GW (G0W0@PBE) predicts that cubic perovskite potassium zinc fluoride (uniaxially strained by -1% along [001]) has a computed smallest valence-to-conduction band gap at the same k-point of 8.942 eV.
GFN1-xTB (tight binding) predicts that 21R-SiC [R3m] (+0.5% biaxial strain in the (11-20) plane) has a computed smallest valence-to-conduction band gap at the same k-point of 2.920 eV. Experimentally, unstrained SiC (cubic, F-43m) has a smallest direct gap of 6.0 eV (300 K).
PBE0@PBE gives Al4As2PSb [Pmm2] a computed smallest valence-to-conduction band gap at the same k-point of 2.145 eV.
PBE0@PBE gives ordered Hf0.5Zr0.5O2 [P2_1] (under biaxial strain of -1.2% in the (001) plane) a computed smallest valence-to-conduction band gap at the same k-point of 6.502 eV.
revPBE predicts that zirconium germanate [Pmn2_1] (under biaxial strain of -1.5% in the (100) plane) has a computed smallest valence-to-conduction band gap at the same k-point of 2.286 eV.
LAK predicts that Cs2Sn2Cl3Br3 [P-4m2] (+3.6% uniaxial strain along [100]) has a computed smallest valence-to-conduction band gap at the same k-point of 1.174 eV. In experiments on unstrained CsSnCl1.5Br1.5 (alloy, Pm-3m), the band gap is 2.26 eV (diffuse reflectance).
HSE06@PBE predicts that ordered W0.25Mo0.75Se2 [Pmm2] (under biaxial strain of +0.75% in the (010) plane) has a computed smallest valence-to-conduction band gap at the same k-point of 1.628 eV.
r²SCAN predicts that BiKO2 [R-3m] has a computed smallest valence-to-conduction band gap at the same k-point of 2.088 eV.
PBE0@PBE gives wurtzite lithium fluoride [P6_3mc] (under biaxial strain of -2% in the (0001) plane) a computed smallest valence-to-conduction band gap at the same k-point of 10.83 eV. When unstrained LiF (Fm-3m) is measured, the band gap is 13.7 eV (single crystal, optical absorption).
GGA-PBE gives Ga3AlO6 [Cm] a computed smallest valence-to-conduction band gap at the same k-point of 2.578 eV. In the lab, Al0.5Ga1.5O3 (alloy, monoclinic beta, C2/m) shows a band gap of 5.15 eV (film, XPS energy loss onset).
DFT-LDA gives BaO6PbTi2 [P4/mmm] a computed smallest valence-to-conduction band gap at the same k-point of 1.903 eV.
GGA-PBEsol gives Al2GaO6Sc [P-3m1] a computed smallest valence-to-conduction band gap at the same k-point of 3.388 eV.
GGA-PBE predicts that antifluorite Na2S [Fm-3m] (+1.6% biaxial strain in the (001) plane) has a computed smallest valence-to-conduction band gap at the same k-point of 2.366 eV.
GGA-PBE predicts that Ba2O6SnTi [P4/mmm] (under biaxial strain of -1% in the (001) plane) has a computed smallest valence-to-conduction band gap at the same k-point of 2.744 eV.
rev-vdW-DF2 predicts that Ge2HfO5Zn [P3m1] has a computed smallest valence-to-conduction band gap at the same k-point of 0.214 eV.
HSE gives 1T-SSeSn a computed smallest valence-to-conduction band gap at the same k-point of 1.890 eV.
PBE0@PBE predicts that a two-dimensional (2D) nanosheet of Pt3S2Se3Te (biaxial in-plane strain ε = -1%) has a computed smallest valence-to-conduction band gap at the same k-point of 2.755 eV.
LAK predicts that Pd3Rb2Se4 [Fddd] (uniaxially strained by +0.5% along [010]) has a computed smallest valence-to-conduction band gap at the same k-point of 1.312 eV.
GGA-PBEsol predicts that Hf2O8TiZr [Cm] has a computed smallest valence-to-conduction band gap at the same k-point of 3.146 eV.
GFN1-xTB (tight binding) predicts that ordered Ge0.25Si0.75 [R3m] (at 0.5 GPa) has a computed smallest valence-to-conduction band gap at the same k-point of 0.962 eV.
GGA-PBEsol gives HfGe2SiO8 [P3] (+2.4% biaxial strain in the (0001) plane) a computed smallest valence-to-conduction band gap at the same k-point of 3.407 eV.
HSEsol gives ordered Cd0.5Zn0.5Se [P3m1] a computed smallest valence-to-conduction band gap at the same k-point of 1.657 eV. In the lab, Cd0.5Zn0.5Se (alloy, F-43m) shows a band gap of 2.1 eV (experimental value quoted from Adachi's 2009 compilation).
HSEsol gives Ba2O6TiZr [Fm-3m] (initially in the Fm-3m phase) a computed smallest valence-to-conduction band gap at the same k-point of 3.794 eV.
PBE0@PBE predicts that Ga5AlSb6 [P3m1] has a computed smallest valence-to-conduction band gap at the same k-point of 1.359 eV.